Calculated properties

When Sn₃GeTe₈ [P2/m, No. 10] is calculated with LDA, the volume is 29.0 A^3/atom.
When BaNaAgSnSe₄ [C2, No. 5] (at 1 GPa) is calculated with PBEsol0, the calculated band gap is 2.18 eV.
When ScNbO4 [P-4m2] (at 15 GPa) is calculated with PBE, the volume is 10.0 A^3/atom.
We ran CHGNet 0.3.0 (machine-learned potential) on marcasite RuP₂ and found that its volume is 15.0 A^3/atom. When it is measured, the volume is 14.42 Å³/atom (diffraction).
We ran WC on the scandium gallium aluminum nitride ScGaAl₂N₄ [Pm, No. 6] (+2.25% uniaxial strain along [010], other dimensions held) and found that its calculated band gap is 2.81 eV.
We ran PBEsol on WC-type NbN [P-6m2, No. 187] and found that its density of states N(E) averaged over approximately EF ± 0.2 eV is 0.119 states/eV per atom, its polycrystalline shear modulus in the Voigt-Reuss-Hill approximation is 223.4 GPa, its Hill-averaged Young's modulus is 549.4 GPa, its elastic stiffness constant C11 is 595.2 GPa, its elastic stiffness constant C12 is 224.1 GPa and its elastic stiffness constant C13 is 154.8 GPa. Experiment gives NbN (hexagonal epsilon-NbN, P63/mmc) a shear modulus of 200.5 GPa (ceramic, 300 K, ultrasonic interferometry). Experiment gives NbN (hexagonal) a Young's modulus of 480 GPa.
We ran PBEsol on the Ta-W compound TaW₂ [P-3m1, No. 164] and found that its density of states N(E) averaged over approximately EF ± 0.2 eV is 0.431 states/eV per atom, its ⟨vF⟩ is 7.783 10⁵ m/s, its orientationally averaged unscreened plasma frequency is 7.383 eV, its intraband plasma energy for polarisation parallel to the basal plane is 7.363 eV, its Drude plasma energy ħω_p along the c axis is 7.423 eV and its orientationally averaged ρλ figure of merit is 8.570 10⁻¹⁶ Ω m².
When rock-salt InN [Fm-3m, No. 225] is calculated with GFN1-xTB (tight binding), the polycrystalline shear modulus in the Voigt-Reuss-Hill approximation is 72.02 GPa, the Hill-averaged Young's modulus is 181.1 GPa, the elastic stiffness constant C11 is 287.8 GPa, the elastic stiffness constant C12 is 42.33 GPa, the elastic stiffness constant C44 is 49.64 GPa and the VRH Poisson's ratio is 0.257.
We ran PBEsol on the mercury zinc telluride HgZnTe₂ [R3m, No. 160] (+3% biaxial strain in the (0001) plane) and found that its calculated band gap is 0.00 eV.
We ran r2SCAN+D3(BJ) on Mg3Bi2S2Cl8 [C2/m] and found that its ρ_calc is 3.828 g/cm³, its nearest-neighbor distance averaged over all atoms is 2.577 angstrom, its lattice constant a is 12.51 angstrom, its lattice parameter b is 7.521 angstrom, its c lattice constant is 8.807 angstrom and its β (conventional cell) is 118.6 degrees.
We ran TPSS on the titanium tin oxide Ti₃SnO₈ [R-3, No. 148] and found that its calculated band gap is 1.81 eV.
We ran rigid-ion Morse (force field) on ZnSnO3 [C2/m] and found that its min. optical phonon freq. at Γ (imag. as negative) is 84.67 cm^-1.
When Cr11Mn4Ge5 [R-3m] is calculated with PBE, the magnetic moment per atom is 1.00 μB/atom.
When In₂GaP₂As [Imm2, No. 44] is calculated with PBE+D3(BJ), the min. optical phonon freq. at Γ (imag. as negative) is 64.12 cm^-1.
When the strontium iron iodide Sr₂FeI₆ [Fm-3m, No. 225] is calculated with LDA, the calculated band gap is 0.39 eV.
We ran PBE on VO2 [Fm-3m] (at 3 GPa) and found that its density of states N(E) averaged over approximately EF ± 0.2 eV is 0.677 states/eV per atom, its ⟨vF⟩ is 1.420 10⁵ m/s, its spin polarisation near the Fermi level is 100 %, its maximum spin magnetic moment on a single atom is 1.122 μ_B and its enthalpy relative to anatase is 257.9 meV/atom.
We ran LDA on GaBPAs [P3m1, No. 156] and found that its volume is 16.4 A^3/atom.
When Cd3SeTe2 [Imm2] (+2.25% biaxial strain in the (001) plane) is calculated with GLLB-SC, the calculated minimum direct energy gap is 1.234 eV.
When hexagonal BN (+0.75% biaxial strain in the (0001) plane) is calculated with GW (G0W0 from PBE), the calculated band gap is 4.79 eV. When unstrained BN (hexagonal, P63/mmc) is measured, the band gap is 6.4 eV (approximate).
We ran PBEsol on FeCdO4 [Imma] (at 9 GPa) and found that its magnetic moment per atom is 0.33 μB/atom.
We ran PBE0 on rutile MgF₂ (started as Pnnm) and found that its calculated minimum direct energy gap is 9.855 eV. In experiments on MgF2 (P42/mnm), the band gap is 12.4 eV (reflectance).
When the titanium tungsten oxide TiWO₅ [Pmm2, No. 25] (on the lattice of SnWO5) is calculated with PBE, the calculated minimum direct energy gap is 1.298 eV.
We ran r2SCAN+SOC on NbZrTi2Si8 [Amm2] and found that its density of states N(E) averaged over approximately EF ± 0.4 eV is 0.320 states/eV per atom.
When ThGeTe [I4/mmm, No. 139] is calculated with AM05, the formation energy is -1.01 eV/atom.